At the DFT (PBE) level, a neutral C interstitial in MoGeSi (I4mm) (27-atom cell) shows a density of states N(E) averaged over approximately EF ± 0.4 eV of 0.221 states/eV per atom. At the PW91 level, rocksalt iron(II) oxide shows a density of states N(E) averaged over approximately EF ± 0.4 eV of 0.757 states/eV per atom, a spin polarisation in the vicinity of the Fermi level of -88.95 % and a maximum spin magnetic moment on a single atom of 3.542 Bohr magnetons. Measurements on it find an ordered moment of 4.03 μB (for Fe, for the composition Fe₀.₉₉O, at 8 K, by neutron diffraction, on a powder).